First-principles data

MACE-MPA-0 (machine-learned potential) predicts that Li₃SbS₃ (lithium thioantimonate(III)) in R-3 (ε_biax = +2% in the (0001) plane) has a volume per atom of 21 Å^3/atom.

DFT-r2SCAN gives B3 magnesium selenide (ε_biax = +3% in the (001) plane) a volume per atom of 27 Å^3/atom.

PET-OMAD-S (machine-learned potential) gives W₂IrRh₃Al₂ intermetallic in Cmcm a volume per atom of 14 Å^3/atom.

DFT-HSE06 predicts that Y2GaAl4Si in Amm2 has a volume per atom of 19 Å^3/atom.

MS2 gives Nb₂SC MAX phase a volume per atom of 14 Å^3/atom.

MACE-MPA-0 (machine-learned potential) predicts that Fe₃Co₃Ni₂ intermetallic in P4mm has a volume per atom of 12 Å^3/atom.

HSE06+D3(BJ) gives C₃H₃N₇S₃ in P-1 a volume per atom of 14 Å^3/atom.

DFT-PBEsol predicts that Hg₃AsCl₃ in Pm has a volume per atom of 29 Å^3/atom.

rev-vdW-DF2 gives GeCl₃ in R-3 a volume per atom of 30 Å^3/atom.

DFT-r2SCAN predicts that MoAs2 in C2/m (+1.2% biaxial strain in the (001) plane) has a volume per atom of 17 Å^3/atom. In the lab, unstrained MoAs2 (C2) shows a volume of 16.77 Å³/atom (diffraction).

DFT-PBEsol gives MoAl5 in P321 a volume per atom of 15 Å^3/atom. Experiment gives it a volume of 15.45 Å³/atom (diffraction).

DFT-PBEsol gives Ag3Rh3Ir6Al4 in Cm (at 6 GPa) a volume per atom of 14 Å^3/atom.

PET-MAD-S 1.6+D3(BJ) (machine-learned potential) gives C₈H₁₈As₂O₄ in C2/m (2 GPa) a volume per atom of 9 Å^3/atom.

DFT-r2SCAN gives NaCl-type zinc monoselenide a volume per atom of 19 Å^3/atom. When ZnSe (F-43m) is measured, the volume is 22.55 Å³/atom (diffraction).

DFT-HSE06 predicts that the palladium nickel germanide PdNiGe₂ in P2₁/m has a volume per atom of 15 Å^3/atom.

SevenNet-0 (machine-learned potential) predicts that Cd₆Rh₂Pt intermetallic in P-3m1 has a volume per atom of 19 Å^3/atom.

DFT-PBEsol gives In₂O₃ (diindium trioxide) in Pnma a volume per atom of 12 Å^3/atom. As measured, In2O3 (R-3c) has a volume of 12.61 Å³/atom (diffraction).

DFT-r2SCAN predicts that the yttrium copper sulfide YCuS₂ in R-3m has a volume per atom of 25 Å^3/atom. In the lab, YCuS2 (Pnma) shows a volume of 21.06 Å³/atom (diffraction).

DFT-PBEsol predicts that Mg₂Cd₂S₃Se in R3m has a volume per atom of 25 Å^3/atom.

GFN1-xTB (tight binding) gives Ir₈Ni intermetallic in I4/mmm (15 GPa) a volume per atom of 14 Å^3/atom.

MS2 predicts that ordered W₀.₅Mo₀.₅Co in P4/mmm has a volume per atom of 13 Å^3/atom.

PET-OMat-S+D3(BJ) (machine-learned potential) gives C2H12Ga2N2 in P21/c (at 4 GPa) a volume per atom of 8 Å^3/atom.

r²SCAN+D4 predicts that CsRbBrI in P4/mmm has a volume per atom of 50 Å^3/atom.

DFT-PBEsol predicts that Hf2Mn3Ga in R-3m (at 10 GPa) has a volume per atom of 14 Å^3/atom.

DFT-r2SCAN gives ordered Ni₃Si₀.₅Ge₀.₅ in P4/mmm a volume per atom of 11 Å^3/atom.

DFT-r2SCAN gives ZnVPO₆ in Cm a volume per atom of 12 Å^3/atom.

DFT-PBEsol predicts that the strontium tantalum titanium oxide Sr₃Ta₂TiO₉ in P-3m1 has a volume per atom of 13 Å^3/atom.

MACE-MPA-0 (machine-learned potential) gives Ti5Rh3 in P4/mmm a volume per atom of 15 Å^3/atom.

DFT-r2SCAN predicts that the hafnium cobalt nickel germanide Hf₄CoNi₃Ge₄ in I-42m (ε_biax = -1% in the (001) plane) has a volume per atom of 15 Å^3/atom.

DFT-r2SCAN gives the magnesium cadmium zinc sulfide MgCdZn₂S₄ in I-42m (ε_biax = +2.25% in the (001) plane) a volume per atom of 22 Å^3/atom.

DFT-PBEsol predicts that Mg₂ScAu₂Ga₂ intermetallic in R-3m has a volume per atom of 18 Å^3/atom.

PET-MAD-S 1.6 (machine-learned potential) gives Na2TlInBr4 in Imma a volume per atom of 31 Å^3/atom.